First-principles data

Ir₂GeSi (P2₁), +1.5% biaxial strain in the (001) plane by PET-MAD-S 1.6 (machine-learned potential) => energy relative to the unstrained cell 4.743 meV/atom, mean in-plane stress, positive in tension 3.467 GPa
CdTe₅ (Pmna) by PBE+D4 => energy of formation 0.08 eV per atom
ZnPb₂O₃ (C2/m) by LAK => mean electron mass 0.71 electron masses
AlGa₃N₄ (Cm), Cm order with 42% unlike pairs by revPBE => calculated smallest direct gap 2.264 eV [observed: AlGa3N4 (alloy, P63mc): band gap = 3.95 eV (film, 106 nm, 300 K, spectroscopic ellipsometry)]
InAg (P6̄m2), +4.5% biaxial strain in the (0001) plane by PBE (remark: without LO-TO splitting) => top optical phonon 136 cm⁻¹
VRb₂O₃ (Cmce) by PBE+U => energy of formation -2.23 eV per atom
ZnCd₂MgS₄ (R3m) by LDA => volume 22.4 Å³ per atom
wurtzite BeTe by LDA => elastic constant C33 146.7 GPa, elastic constant C44 36.42 GPa